Computed values

cadmium thioaluminate (R-3m, no. 166), in the MgAl2S4 lattice | DD-r2SCANH | calculated minimum direct band gap: 3.332 eV [experimental value: unstrained CdAl2S4 (tetragonal, I-4): band gap = 4.2 eV (approximate)]
HfMgZn (P4/nmm, no. 129) | DFT-PBEsol | DOS near EF (about ±0.2 eV): 0.598 states/eV per atom
CrMo3W2 (Amm2, no. 38) | rev-vdW-DF2 (remark: doubtful: it includes the strain energy of another functional's geometry) | ΔEf: 0.0 eV per atom
Ca6O2Se3 (C2/m, no. 12), +1% (001) biaxial strain | GW (G₀W₀@HSE06) | calculated Eg: 1.5 eV
Hg4ZnS5 (I-4m2), +0.5% uniaxial strain along [100] | DFT-r2SCAN (remark: without LO-TO splitting) | highest Γ-point phonon frequency: 281 cm⁻¹
LiSSeTl (I212121, no. 24) | DFT-r2SCAN | a: 5.799 Å | lattice constant b: 5.954 Å | unit-cell parameter c: 11.80 Å | calculated density: 5.257 g/cm^3 | nearest-neighbor distance averaged over all atoms: 2.498 Å
HfPd5Al (P4/mmm) | SevenNet-0 (machine-learned potential) | elastic tensor component C44: 54.19 GPa | Poisson's ratio (Voigt–Reuss–Hill average): 0.380 | longitudinal sound speed in the polycrystalline material: 4.522 km s⁻¹ | polycrystalline shear wave velocity: 1.989 km s⁻¹ | ΘD (elastic): 262.5 K
BiF6KNaRb (F-43m, no. 216), in the KRbNaInF6 lattice | DFT-PBEsol (remark: without LO-TO splitting) | highest Γ-point phonon frequency: 549 cm⁻¹
zircon-type scandium vanadate, under an applied pressure of 8 GPa | DFT-r2SCAN | lowest zone-centre optic mode frequency (negative when imaginary): 51.45 cm⁻¹
AgCsMgS2 (Cmme, no. 67), +3% (010) biaxial strain | AM05 | strain-induced change in total energy: 7.040 meV per atom | average in-plane stress (tensile positive): 1.304 GPa
silver arsenide (Pm-3m, no. 221) | PET-OMAD-S (machine-learned potential) | volume: 29 Å3/atom
Cd5S2Se2Te (R3m) | DFT-HSE06 | ΔEf: -0.6 eV per atom
BrCdF2K (P4/mmm, no. 123) | PET-MAD-S 1.6 (machine-learned potential) | bulk modulus K: 47 GPa
Ag2CuIn (P4/mmm, no. 123) | PET-OMat-S (machine-learned potential) | ΔEf: 0.0 eV per atom
Al3Ga3Y2 (Pmmm, no. 47) | DFT-PBEsol | DOS near EF (about ±0.2 eV): 0.384 states/eV per atom | Hill-averaged shear modulus GH: 53.55 GPa | E_Hill: 130.3 GPa | Poisson's ratio (Voigt–Reuss–Hill average): 0.217 | longitudinal sound speed in the polycrystalline material: 5.332 km s⁻¹ | polycrystalline shear wave velocity: 3.205 km s⁻¹
delafossite copper indium oxide | DFT-r2SCAN (remark: doubtful; without LO-TO splitting) | highest Γ-point phonon frequency: 671 cm⁻¹ [experimental value: highest zone-centre phonon = 678 cm⁻¹ (3-layer polytype, powder, Raman)]